Computed values

Q: What does DFT (PBE) give for Mo1 S2 Se2 V1 [P3m1, No. 156] (in the NbMoS2Se2 lattice)?
A: The density of states within about 0.2 eV of the Fermi level is 0.285 states/eV per atom, the spin polarisation near the Fermi level is -49.28 % and the largest spin moment on one atom is 0.746 μB.

Task: estimate the revPBE result for Mo2 Re1 S8 W1 [Pmm2, No. 25] (uniaxial [100] strain of +2%).
Answer: density of states within about 0.4 eV of the Fermi level 0.263 states/eV per atom

Q: What does DFT (PBEsol) give for Sn2STe [P4/nmm] (at 3 GPa) (remark: doubtful)?
A: The density of states within about 0.2 eV of the Fermi level is 0.100 states/eV per atom.

Q: What does DFT (PBEsol) give for SnGe [C2/m] (+1.5% biaxial strain in the (001) plane)?
A: The lowest optical phonon at the zone centre (negative if imaginary) is 42.57 cm⁻¹.

Q: What does DFT (PBE) give for K3 Rb1 Se1 Te4 [Imm2, No. 44]?
A: The formation energy is -0.60 eV per atom.

Task: estimate the LAK result for Hf1 O6 Pb2 Ru1 [C2/m, No. 12].
Answer: density of states within about 0.2 eV of the Fermi level 0.267 states/eV per atom, spin polarisation near the Fermi level -100 % and largest spin moment on one atom 1.427 μB

Task: estimate the DFT-LDA result for La2Ni2In [P4/mbm] (+1.12% shear strain between [100] and [001]).
Answer: density of states within about 0.2 eV of the Fermi level 0.654 states/eV per atom

Task: estimate the PET-OMat-S (machine-learned potential) result for N2 V1 W1 [P-3m1, No. 164].
Answer: lowest optical phonon at the zone centre (negative if imaginary) 174.1 cm⁻¹

Task: estimate the DFT (PBEsol) result for Cl3 P1 Y2 [P4/mmm, No. 123] (uniaxial [110] strain of +2%).
Answer: volume 26.4 Å³ per atom

Q: What does DFT (PBEsol) give for HfSn3O8 [P2/m] (+2.4% biaxial strain in the (001) plane, other dimensions held)?
A: The mean distance to the nearest neighbour is 2.104 Å, the shortest distance from Hf to its first shell of neighbours is 2.100 Å and the longest distance from Hf to its first shell of neighbours is 2.109 Å.

Task: estimate the DFT (PBE) result for B2 Co3 Lu1 [P6/mmm, No. 191].
Answer: density of states within about 0.2 eV of the Fermi level 0.582 states/eV per atom

Task: estimate the DFT (PBEsol) result for Sr2TiSnO6 [P4/mmm] (at 4 GPa).
Answer: lattice constant a 3.959 Å, lattice constant c 7.885 Å, density 5.882 g/cm³, mean distance to the nearest neighbour 2.108 Å, shortest distance from Sn to its first shell of neighbours 1.980 Å and longest distance from Sn to its first shell of neighbours 2.041 Å

Q: What does GFN1-xTB (tight binding) give for C5 Si4 Sn1 [P3m1, No. 156]?
A: The electron effective mass is 0.67 electron masses.

Task: estimate the DFT (PBE) result for Ge1 Pb2 Se3 [P-3m1, No. 164].
Answer: bulk modulus 50 GPa

In the lab, Se2 Sn1 (P-3m1) shows a volume of 25.64 Å³/atom (diffraction).
Task: estimate the PBE+D3 result for Se2 Sn1 [I-42d, No. 122].
Answer: volume 31.3 Å³ per atom

Task: estimate the WC result for B1 Fe1 Ni1 [Ima2, No. 46] (ε_biax = +1.2% in the (001) plane).
Answer: magnetic moment 0.69 μB per atom

Task: estimate the optB88-vdW result for 3R-WS2 (uniaxial [11-20] strain of -0.8%).
Answer: energy relative to the unstrained cell 0.834 meV/atom and uniaxial stress, positive in tension -1.829 GPa

Task: estimate the PET-OMat-S (machine-learned potential) result for C2 Hf3 N2 Zr1 [C2/m, No. 12] (ε_biax = -1.2% in the (001) plane).
Answer: volume 12.0 Å³ per atom

Experimentally, NbAs (I41md) has a volume of 17.39 Å³/atom (diffraction).
Q: What does DFT-LDA give for NbAs [I41md]?
A: The volume is 17.1 Å³ per atom.

Task: estimate the mBJ result for GeSiS2Se2 [C2] (+1% uniaxial strain along [001], other dimensions held).
Answer: electron effective mass 0.58 electron masses

Task: estimate the DFT (PBE) result for Sr3CrN3 [P63/m].
Answer: volume 19.9 Å³ per atom

Q: What does DFT (r2SCAN) give for Cs1 O1 Rb1 [F-43m, No. 216]?
A: The lowest optical phonon at the zone centre (negative if imaginary) is 100.2 cm⁻¹.

Task: estimate the DFT (PBEsol) result for FeCo2 [P-3m1].
Answer: magnetic moment 1.86 μB per atom

Q: What does r2SCAN+rVV10 give for a 2D slab of Hf1 Se2?
A: The calculated smallest direct gap is 1.831 eV.